Calculated properties

When SnCl2F2 (#139) is calculated with rev-vdW-DF2, the theoretical density is 3.11 g cm⁻³ and the decomposition energy (negative if stable) is -26 meV per atom.
When LaNi2ZnAl4 (#71) is calculated with GGA-PBEsol, the theoretical density is 5.39 g cm⁻³ and the N(E_F) is 0.39 per eV per atom.
We ran r²SCAN on Tc2BeSi2 (#139) and found that its logarithmic average phonon frequency ω_log in r2SCAN is 14.4 meV, its clean-limit London penetration depth is 62 nm, its ξ_0 (clean limit, r2SCAN) is 9 nm, its relative width of the superconducting gap distribution on the Fermi surface (r2SCAN functional) is 84 % and its electron–phonon coupling constant times mean square phonon energy in r2SCAN is 618 meV².
We ran r2SCAN, harmonic on HfBe2Ge2 (P-3m1) (element: Ge) and found that its lowest Γ-point optical phonon frequency (r2SCAN, negative if imaginary) is 102 cm^-1, its largest vibrational wavenumber at the Brillouin-zone centre (r2SCAN, LO shift omitted) is 512 cm^-1, its softest cell-doubling zone-boundary phonon in r2SCAN (imaginary frequencies given as negative) is -24 cm^-1, its frequency of the most unstable phonon mode from r2SCAN (negative, or 0 if all modes are stable) is -24 cm^-1 and its ω_max (r2SCAN) is 531 cm^-1.
When ZrRhPb (#189) is calculated with r2SCAN+rVV10, the volume is 19.6 Å³/atom.
When Se (Pbca) is calculated with rev-vdW-DF2, the theoretical density is 4.88 g cm⁻³. In the lab, Se (phase not stated) shows a density of 4.79 g/cm³ (given as specific gravity).
When Tc2ZnSi2 (I4/mmm) is calculated with isotropic Eliashberg theory in r2SCAN, the superconducting critical temperature T_c (isotropic Migdal–Eliashberg, r2SCAN) is 0.9 K.
We ran r2SCAN+rVV10 on cubic CsGeBr3 (Pm-3m) and found that its volume is 33.1 Å³/atom.
When Lu2ScIr3 (P-3m1) is calculated with r²SCAN, the volume is 17.9 Å³/atom.
We ran r2SCAN+rVV10 on PdNb2Te6 (#12) and found that its spectrally averaged (700–1350 nm) volume-normalised absorption of a small nanosphere in water is 3.7 μm² per μm³ and its spectrally averaged (400–700 nm) volume-normalised absorption of a small nanosphere in water is 11.8 μm² per μm³.
We ran r²SCAN on Ca(ClO2)2 (#12) and found that its clamped-ion dielectric permittivity ε(∞) is 2.74.
We ran r²SCAN on RaCeO3 (Pm-3m) and found that its volume is 17.9 Å³/atom.
When CsClF (#139) is calculated with r²SCAN, the clamped-ion dielectric permittivity ε(∞) is 2.63, the wavenumber of the lowest optical phonon at the Γ point is 34 cm^-1, the highest Γ-point phonon frequency including LO–TO splitting is 410 cm^-1, the wavenumber of the lowest infrared-active vibration is 82 cm^-1 and the birefringence Δn at zero frequency is 1.84.
We ran r2SCAN+rVV10 on In2S3 (#167) and found that its calculated smallest valence-to-conduction band separation at the same k-point is 1.31 eV. In experiments on In2S3 (β, I41/amd), the smallest direct gap is 2.03 eV (300 K, optical).
When NaBiTi2O6 (#6) is calculated with GGA-PBEsol, the volume is 11.5 Å³/atom.
We ran r²SCAN on Hg2Pb (P6222) and found that its theoretical density is 12.49 g cm⁻³, its atomisation energy per atom is 1.21 eV/atom and its N(E_F) is 0.41 per eV per atom.
We ran GGA-PBEsol on LaHoZn2 (Fm-3m) and found that its αK_T (PBEsol, 300 K) is 2.16 MPa/K and its abs((∂p/∂T)_V) (PBEsol, 300 K) is 2.16 MPa/K.
We ran r2SCAN+rVV10 on SrP2 (P21/m) and found that its calculated E_gap is 0.00 eV. As measured, SrP2 (P21/c) has a band gap of 1.3 eV (UV-vis spectroscopy).
When Ba3GeS5 (#62) is calculated with HSE, the calculated smallest valence-to-conduction band separation at the same k-point is 3.27 eV. Experiment gives it a band gap of 3.0 eV (orthorhombic, single crystal).
When cubic CsSnBr3 (#221) is calculated with r2SCAN+rVV10, the largest principal effective mass of holes is 0.05 m₀, the splitting between the top two valence bands at the VBM is 3.00 eV, the smallest splitting between the lowest and next conduction bands near the conduction band minimum is 0.00 eV, the minimum splitting between the top two valence bands near the VBM is 3.00 eV and the mean effective mass m* of the heavier charge carrier is 0.27 m₀.
When LiPtCu6 (#123) is calculated with phonons alone in r2SCAN, at 300 K, the electron mean free path λ at 300 K (r2SCAN) is 30.3 nm.
When MnAgSb (P4/nmm) is calculated with r²SCAN, the theoretical density is 6.90 g cm⁻³ and the atomisation energy per atom is 2.94 eV/atom.
We ran GGA-PBEsol on rock-salt ScSe and found that its room-temperature resistivity is 42.9 μΩ cm.
When SmOBr (#166) is calculated with r2SCAN+rVV10, the volume is 22.1 Å³/atom. Experimentally, SmOBr (P4/nmm) has a volume of 20.50 Å³/atom (diffraction).